Calculated properties

Ni1 Sc2 Si1 (Fm-3m) was studied in r²SCAN+rVV10, where its average volume per atom equals 16.5 Å^3/atom.
O3 Rh1 Y1 (Pnma) was studied in HSE06 hybrid DFT, where its average volume per atom equals 11.3 Å^3/atom.
Co10 Cr1 Mn4 Si5 (R-3m) was studied in r2SCAN meta-GGA, where its average volume per atom equals 10.9 Å^3/atom.
Within r²SCAN+rVV10, CsAlO2 (Fd-3m) is found to have an average volume per atom of 16.6 Å^3/atom. As measured, it has a volume of 16.60 Å³/atom (diffraction).
Cl2 F2 Pb1 Ra1 (P4mm) was studied in HSE06 hybrid DFT, where its average volume per atom equals 23.1 Å^3/atom.
Within r2SCAN meta-GGA, orthorhombic Fe3B (Pnma) is found to have an average volume per atom of 9.9 Å^3/atom.
GaOsO4 (I41md) was studied in r2SCAN meta-GGA, where its average volume per atom equals 10.4 Å^3/atom.
Within r2SCAN meta-GGA, Fe1 Ho6 Sb2 (P-62m) is found to have an average volume per atom of 26.6 Å^3/atom. Experimentally, it has a volume of 26.04 Å³/atom (diffraction).
O13 Se5 Y2 (P-1) was studied in r²SCAN+rVV10, where its average volume per atom equals 14.4 Å^3/atom.
Within r²SCAN+rVV10, TeSe3O (P1) is found to have an average volume per atom of 25.6 Å^3/atom.
Within r2SCAN meta-GGA, Al6 Fe5 Mn1 (Cmmm) (no spin) is found to have an average volume per atom of 11.6 Å^3/atom.
Ga2 O6 Sr3 (P1) was studied in r²SCAN+rVV10, where its average volume per atom equals 16.0 Å^3/atom.
Within r²SCAN+rVV10, Mg4AuIn2 (I4/mmm) is found to have an average volume per atom of 21.1 Å^3/atom.
Within r²SCAN+rVV10, černýite (Cu2CdSnS4) is found to have an average volume per atom of 20.9 Å^3/atom.
Within r2SCAN meta-GGA, X2-Lu2SiO5 is found to have an average volume per atom of 12.8 Å^3/atom. Experiment gives Lu2SiO5 (C2/c) a volume of 12.86 Å³/atom (293 K, diffraction).
La3AgSnS7 (P63) was studied in HSE06 hybrid DFT, where its average volume per atom equals 23.8 Å^3/atom.
tetradymite-type Hf2PTe2 was studied in r²SCAN+D4, where its average volume per atom equals 25.0 Å^3/atom.
Within r2SCAN meta-GGA, Ag3 In1 Sr4 (Pmm2) is found to have an average volume per atom of 32.8 Å^3/atom.
Within r2SCAN meta-GGA, Bi16 In1 Mg7 O48 (Fmmm) is found to have an average volume per atom of 12.9 Å^3/atom.
Within r2SCAN meta-GGA, O3 Sr2 Y1 (Immm) is found to have an average volume per atom of 15.8 Å^3/atom.
Na2Sr6Ni (Fm-3m) was studied in r2SCAN meta-GGA, where its average volume per atom equals 46.9 Å^3/atom.
antifluorite Mg2Si was studied in r2SCAN meta-GGA, where its average volume per atom equals 21.2 Å^3/atom. In experiments on it, the volume is 21.22 Å³/atom (diffraction).
Within r2SCAN meta-GGA, Cu3 Sc1 (Pm-3m) is found to have an average volume per atom of 14.3 Å^3/atom.
Ag16 Rh1 Se32 Y15 (P1) was studied in HSE06 hybrid DFT, where its average volume per atom equals 24.7 Å^3/atom.
Cu8 Ga7 O16 Si1 (C2/m) was studied in r²SCANh, where its average volume per atom equals 10.7 Å^3/atom.
Within r2SCAN meta-GGA, Hf4 O32 Pb1 Sr23 (Cmmm) is found to have an average volume per atom of 17.4 Å^3/atom.
Ir1 Zn1 (Pm-3m) was studied in r2SCAN meta-GGA, where its average volume per atom equals 13.5 Å^3/atom.
He1 Ta54 (P-4m2) (no spin) was studied in r2SCAN meta-GGA, where its average volume per atom equals 17.8 Å^3/atom.
Mo3 O10 Sr4 (I4/mmm) was studied in r2SCAN meta-GGA, where its average volume per atom equals 13.3 Å^3/atom.
Ca1 Cu1 Pd1 (Imma) was studied in r²SCAN+rVV10, where its average volume per atom equals 17.4 Å^3/atom.
Li3 S4 Sb1 (Pmn2_1) was studied in r2SCAN meta-GGA, where its average volume per atom equals 21.9 Å^3/atom.
Within r2SCAN meta-GGA, SrO2 (I4/mmm) is found to have an average volume per atom of 13.9 Å^3/atom. When SrO2 (I4/mmm) is measured, the volume is 13.76 Å³/atom (diffraction).